Calculated properties

Formula & Space group & System & Method & Remark & Result & experimental value \\
\hline
Ba5Ir6O18 & Im-3 & - & r²SCAN & - & planar-surface α_s 75 %; visible light transmittance of a film 10 nm thick 73 %; localized surface plasmon resonance quality factor −ε_1/ε_2 at 633 nm 0.00; reflectivity R(λ = 633 nm) 26 %; average interband ε_2 from 800 to 2500 nm 8.8; average 700–1350 nm optical absorption per particle volume for a small spherical nanoparticle in water 9.7 μm² per μm³ & - \\
monoclinic Mo9O26 & P2/c, monoclinic & - & r²SCAN+U & - & volume 14.3 Å3/atom & volume 13.86 Å³/atom (diffraction) \\
orthorhombic La2(CN2)NCl & Cmmm, orthorhombic & - & HSE & - & calculated minimum direct energy gap 3.42 eV & - \\
rocksalt NaBr & Fm-3m, cubic & - & AMSET (on r²SCAN's bands) & - & electron mobility (μ_e) in the PD 26.1 cm²/Vs; μ_p in the photodiode 2.0 cm²/Vs & - \\
orthorhombic Ba5Zn6 & Cmmm, orthorhombic & - & r²SCAN+rVV10 & - & ΔH_f -0.16 eV/atom & - \\
monoclinic Ca3AgSn3 & C2/m, monoclinic & - & r²SCAN & - & Drude plasma frequency calculated with r2SCAN 2.53 eV; r2SCAN square-wire resistivity ρ (w = 8 nm, T = 300 K) 40.1 uOhm cm; phonon-limited resistivity at 77 K from the Ziman formula (r2SCAN) 7.22 uOhm cm; Drude momentum relaxation time at T = 300 K calculated with r²SCAN 19.8 fs; relative temperature coefficient of the electron-phonon resistivity, d(ln ρ)/dT, at 300 K 0.351 % per K; maximum-to-minimum directional resistivity ratio from the r²SCAN functional 5.33 & - \\
tetragonal HgBeS2 & I-42d, tetragonal & - & the Bethe-Salpeter equation for an X-ray absorption spectrum (on r²SCAN's bands) & - & X-ray absorption cross section at the first maximum of the beryllium K edge from the Bethe–Salpeter equation 8.60 Mb & - \\
orthorhombic Ti2AlGe3 & Amm2, orthorhombic & - & r²SCAN+rVV10 & - & ΔH_f -0.50 eV/atom & - \\
trigonal Li2Ni3Zn4 & P-3m1, trigonal & - & r²SCAN & - & r2SCAN square-wire resistivity ρ (w = 8 nm, T = 300 K) 17.5 uOhm cm & - \\
ZrIrSb & F-43m & - & r²SCAN & - & bulk modulus K 162 GPa & - \\
cubic RhSbTe & P213, cubic & - & r²SCAN & - & ΔH_f -0.56 eV/atom & - \\
ScNb2O6 & P21/c & - & r²SCAN & - & lowest plasma energy ħω_p over all polarisations 1.25 eV; principal plasma energy ratio ħω_p,mid/ħω_p,max 0.79; planar-surface α_s 76 %; visible light transmittance of a film 10 nm thick 95 %; localized surface plasmon resonance quality factor −ε_1/ε_2 at 633 nm 0.00; reflectivity R(λ = 633 nm) 5 % & - \\
BaSrPb2O6 & Fm-3m & - & r²SCAN & - & theoretical density 7.89 g/cm³; formation energy with respect to competing phases 76 meV/atom; cohesive energy (E_coh) 4.50 eV/atom; DOS at the Fermi level 0.08 per eV per atom & - \\
LaSbO4 & Pbcn & temperature: 300 & Boltzmann equation in the hybrid HSE06 & - & direction-averaged lattice thermal conductivity κ_lat at 300 K from the HSE06 phonon BTE 3.52 W/(m K); lattice thermal conductivity along the least conductive direction at 300 K (BTE, HSE06) 2.44 W/(m K); ratio of κ_L along the most conductive direction to that along the least conductive at 300 K (Boltzmann transport, HSE06) 1.74; mean relative phonon linewidth at 300 K (BTE, HSE06) 1.73 %; ratio of coherences' conductivity κ_C to total lattice thermal conductivity at 300 K (Boltzmann equation, HSE06) 9.68 % & - \\
Ti3TaC & C2/m & - & r²SCAN & - & theoretical density 7.39 g/cm³; formation energy with respect to competing phases 100 meV/atom; cohesive energy (E_coh) 6.28 eV/atom; DOS at the Fermi level 1.02 per eV per atom & - \\
tetragonal MgHgSi2P4 & I-4, tetragonal & - & HSE & - & calculated E_gap 2.18 eV & - \\
(110)-oriented cubic MgZr3 surface & Pm-3n, cubic & - & r²SCAN & - & specific surface energy 1.61 J m⁻² & - \\
Ag2ZnSiS4 & Pc & - & r²SCAN+rVV10 & - & phonon thermal conductivity κ_ph in the direction where it is highest, from the Boltzmann equation with r2SCAN at 300 K 0.60 W/(m K) & - \\
PbDy2Te4 & P2/m & - & r²SCAN & 4f moments left out & magnetic moment 0.00 μB/atom & - \\
orthorhombic Mg2GeO4 & Imma, orthorhombic & - & HSE & - & calculated minimum direct energy gap 4.90 eV & Mg2GeO4 (spinel, Fd-3m): optical gap 5.1 eV (film, spectroscopic ellipsometry) \\
ZnMnAl4S8 & P-4 & - & Boltzmann equation in r²SCAN+rVV10 & - & ratio of coherence conductivity κ_c to total lattice thermal conductivity κ_L at 300 K (BTE with the r2SCAN functional) 1.00 %; mean relative phonon linewidth at 300 K (BTE, r2SCAN) 0.80 % & - \\
monoclinic Cu2GeS3 & - & - & Boltzmann equation in r²SCAN & - & κ_ph anisotropy ratio (max/min, 300 K, r2SCAN-BTE) 1.12; lattice thermal conductivity along the least conductive direction at 300 K (BTE, r2SCAN) 5.77 W/(m K); mean relative phonon linewidth at 300 K (BTE, r2SCAN) 3.44 %; average κ_L (r2SCAN, 300 K) 6.08 W/(m K) & thermal conductivity 1.2 W/(m K) (polycrystal, 298 K) \\
orthorhombic Bi2TiO5 & Cmc21, orthorhombic & compare: mixture & DFT-LDA & - & V_LDA 14.48 Å3/atom; LDA-calculated formation enthalpy ΔH_f at 0 K -2.191 eV/atom & - \\
Cu2TeSe2 & C2/m & (001) surface & r²SCAN+rVV10 & perhaps lowered by a distortion & specific surface energy 0.20 J m⁻² & - \\